Calculated properties

MACE-MPA-0 (machine-learned potential) run on FeMnPtPd2Ni3 (Pm) finished: S-wave velocity of the polycrystalline material = 2.615 km s⁻¹, Debye temperature (elastic) = 366.7 K
r2SCAN+D3(BJ) run on HfAu5 (Cmmm), (100) slab, 13.0 Å thick film (remark: doubtful) finished: density of states within about 0.2 eV of the Fermi energy = 0.434 states/eV per atom
r2SCAN+D3(BJ) run on Y4SiAs2Se (I-4m2), (100) slab, 8.6 Å thick film finished: work function φ = 3.67 eV
HSE06 run on FrCuAs (C2/m), (010) slab, 4.1 Å thick film (remark: doubtful) finished: calculated bandgap energy = 0.37 eV
r2SCAN run on Mg3Cd4S6Se (Cm), substitutional gold on the cadmium site (AuCd) (site 1 of 4), sublattice concentration 1/8 finished: net spin magnetic moment per cell = 1 μ_B, largest atomic spin magnetic moment = 0.276 μ_B
PBEsol run on Nb4SbSe8 (F-43m), (001) surface, 5.3 Å film finished: work function φ = 4.73 eV
PBEsol run on SiO2 (silica) (P1), neutral carbon interstitial (C_i), 24 atoms per supercell finished: maximum host-atom displacement Δr_max = 1.498 Å
r2SCAN+D3(BJ) run on InClBr2 (P1), substitutional tellurium on the chlorine site (TeCl) (site 2 of 2), sublattice concentration 1/8 finished: lattice parameter a = 6.644 Å, b-axis lattice constant = 6.669 Å, c = 6.724 Å, mean distance between the dopant and its 2 nearest neighbours = 2.847 Å, per-atom volume change ΔV/V_0 = 1.683 %
optB88-vdW run on Nb3Au (Pm-3n), substitutional lanthanum on the niobium site (LaNb), 16.7% La-doped finished: density of states within about 0.4 eV of the Fermi energy = 1.002 states/eV per atom
LDA run on TiAuZn2 (F-43m), (110) surface, 8.8 Å film finished: work function φ = 4.80 eV
r2SCAN run on NpOSe (P4/nmm) (remark: doubtful) finished: density of states within about 0.4 eV of the Fermi energy = 0.777 states/eV per atom, electron spin polarization in an energy window around E_F = 96.31 %
HSE06 run on Mg3Y3Cu2Ga (P-62m), (10-10) slab, 12.9 Å thick film (remark: doubtful: it includes the strain energy of another functional's geometry) finished: surface energy γ = 1.24 J m⁻²
r2SCAN run on ScInN2 (P3m1) finished: cell volume per atom = 14.9 Å³ per atom
r2SCAN+D3(BJ)-ATM run on SrSnO3 (R-3c), (11-20) surface, 11.5 Å film finished: ionisation energy = 6.46 eV; vs measured: SrSnO3 (Pnma): ionisation energy = 7.923 eV (film, 11 nm, in situ UPS)
HISS run on AgSn5 (Fmmm), neutral tin-on-silver antisite (SnAg), 24 atoms per supercell finished: density of states within about 0.4 eV of the Fermi energy = 0.393 states/eV per atom
r2SCAN run on Pd8Al7Ga (I4/mmm), close pair finished: density of states within about 0.4 eV of the Fermi energy = 0.322 states/eV per atom, E(pair) − E(isolated defects) = -0.006 eV